LDA predicts that monoclinic HfVPtS6 (Cm) has a magnetic moment of 0.11 μB/atom.
HSE06 predicts that rhombohedral Ba3NiO4 (R-3c) (ε_[0001] = -1%, uniaxial) has a magnetic moment of 0.25 μB/atom.
BEEF-vdW gives trigonal Fe2Co3Ge (P-3m1) a magnetic moment of 1.70 μB/atom.
LDA predicts that monoclinic NpSi2 (C2/c) (ε_[010] = +2.4%, uniaxial) has a magnetic moment of 0.00 μB/atom.
r2SCAN predicts that orthorhombic FeCoPtNi (Pmmm) has a magnetic moment of 1.48 μB/atom. Experimentally, FeCoPtNi (alloy, Fm-3m) has a saturation moment per atom of 1.452 μB (50 K, isothermal magnetization).
PBEsol+SOC predicts that tetragonal CsTlMnCl4Br2 (I-4m2) has a magnetic moment of 0.33 μB/atom.
PBEsol predicts that orthorhombic Pb3ZrTiRuO9 (Amm2) has a magnetic moment of 0.12 μB/atom.
LAK predicts that cubic Ba2FePbO6 (Fm-3m) (remark: not the ground state) has a magnetic moment of 0.40 μB/atom.